Compound & Space group & System & Theory & Remark & Result & experimental value \\
\hline
V4Ga3 & I4/mmm & - & r2SCAN & - & calculated electronic band gap 0.0 eV & - \\
Bi₈Se₃ (bismuth selenide) & R3̄m & - & r2SCAN+D4 & only rough, in a semimetal & ratio of the two largest principal plasma energies (smaller/larger) 1 & - \\
SeF₄ & P2₁2₁2₁ & - & HSE06+D3 & - & ΔHf -1.7 eV per atom & - \\
La2O2(CO3) & Ama2 & - & r2SCAN+rVV10 & - & ΔHf -3.1 eV per atom & - \\
rutile SnO₂ & P4₂/mnm & - & r2SCAN with the gap of HSE06, with independent particles & - & largest principal refractive index in the long-wavelength limit 1.98; oscillator energy in the single-oscillator model of refractive index dispersion 10.0 eV & - \\
Li2HgTl & P4/mmm & - & r2SCAN+rVV10 & - & magnetic moment 0.0 μB/atom & - \\
CaAs₂P & P1̄ & - & HSE06 & - & magnetic moment 0.0 μB/atom & - \\
Zn₄BeS₅ (zinc beryllium sulfide) & I4̄m2 & - & r2SCAN & - & κL along the highest-κ direction at 300 K (r2SCAN, BTE) 21.52 W/(m·K) & - \\
InAl2P3 & Cc & (021) surface & r2SCAN & - & E_surf 1.1 J m-2 & - \\
Mn₂SiS₄ olivine & - & - & r2SCAN & - & average volume per atom 20 Å3/atom & volume 20.00 Å³/atom (diffraction) \\
Sc5SbSe5 & Cm & - & r2SCAN & - & average volume per atom 23 Å3/atom & - \\
RaSrTi2O6 & I4mm & - & HSE06 & - & calculated electronic band gap 3.4 eV & - \\